1. rhombohedral Pb₃SnS₃Se (R3m), (112̄0)-oriented surface, 8.4 Å film: hybrid DFT (HSE06) calculated direct band gap 1.823 eV
2. monoclinic Cd₂OS (Cm), (010)-oriented surface, 3.9 Å film: hybrid DFT (HSE06) calculated direct band gap 2.994 eV
3. monoclinic InGa₃P₂As₂ (Cm), (010)-oriented surface, 4.0 Å film: BLYP+D3 calculated direct band gap 2.052 eV
4. monoclinic RhTaO₄ (P2/c), (001)-oriented surface, 10.2 Å film: HSE12s calculated direct band gap 2.784 eV
5. tetragonal La₂Zr₂O₅Te₂ (I4/mmm), (101)-oriented surface, 8.1 Å film: hybrid DFT (HSE06) calculated direct band gap 1.788 eV
6. monoclinic InSb₃Se₆ (P2₁/m), (010)-oriented surface, 4.1 Å film: hybrid DFT (HSE06) calculated direct band gap 2.061 eV
7. monoclinic Hf₂ZrS₄Se₂ (Cm): MGGAC calculated direct band gap 1.556 eV
8. orthorhombic Ga₅NAs₄ (Imm2), (100)-oriented surface, 3.8 Å film: HISS calculated direct band gap 2.933 eV
9. Rb2CdO2 (Pbcn), (001) surface, 9.4 Å film: SG4 calculated direct band gap 1.315 eV
10. hexagonal Be₃N₂, (101̄0)-oriented surface, 7.4 Å film: DFT (LDA) calculated direct band gap 3.530 eV [expt.: Be3N2 (Ia-3): band gap = 3.8 eV (film, ellipsometry)]
11. MgCd₂S₃, (101̄0) surface slab, about 10 Å thick ({211} on the underlying cubic axes), with Zn for the outermost Cd: DFT (r2SCAN) calculated direct band gap 1.429 eV
12. tetragonal In₂PbF₄ (I4/mmm), 2D slab, 3 layers: HISS+SOC calculated direct band gap 2.431 eV